Calculated properties

CuPt-ordered InAs0.5Sb0.5
functional: PBE
cell volume per atom: 32.7 Å³ per atom

ordered Sn0.5Ge0.25Si0.25O2 [I-4]
functional: MACE-MPA-0 (machine-learned potential)
cell volume per atom: 10.4 Å³ per atom

Co4B3 [C2/c]
functional: PBEsol
cell volume per atom: 8.0 Å³ per atom

δ-NbN
functional: PW91
cell volume per atom: 11.1 Å³ per atom
experimental value: volume 10.50 Å³/atom (diffraction)

PbNb2O6 [R3], -1% biaxial strain in the (0001) plane
functional: PBE
cell volume per atom: 14.0 Å³ per atom
experimental value: unstrained PbNb2O6 (R3m): volume 13.62 Å³/atom (diffraction)

RhPd [P4/mmm], uniaxial strain ε = -3.6% along [110]
functional: SCAN
cell volume per atom: 14.0 Å³ per atom

Li2CuAlAs2 [R3m], external pressure of 5 GPa
functional: PBEsol
cell volume per atom: 15.5 Å³ per atom

anti-CdI2-type Ti2O [P-3m1], +0.5% isotropic strain within the (0001) plane
functional: PET-MAD-S 1.6 (machine-learned potential)
cell volume per atom: 12.2 Å³ per atom

zinc-blende ZnSe [F-43m]
functional: PET-OMat-S (machine-learned potential)
cell volume per atom: 23.6 Å³ per atom
experimental value: volume 22.76 Å³/atom (diffraction)

Ba2SnO4 [Pnma], external pressure of 6 GPa
functional: rigid-ion Morse (force field)
cell volume per atom: 17.4 Å³ per atom
experimental value: Ba2SnO4 (I4/mmm) at ambient pressure: volume 16.17 Å³/atom (diffraction)

InGa2N3 [P6_3mc]
functional: r²SCAN+D3(BJ)-ATM
cell volume per atom: 12.6 Å³ per atom

ordered Hg0.5Zn0.5Te [P-4m2]
functional: LDA
cell volume per atom: 31.1 Å³ per atom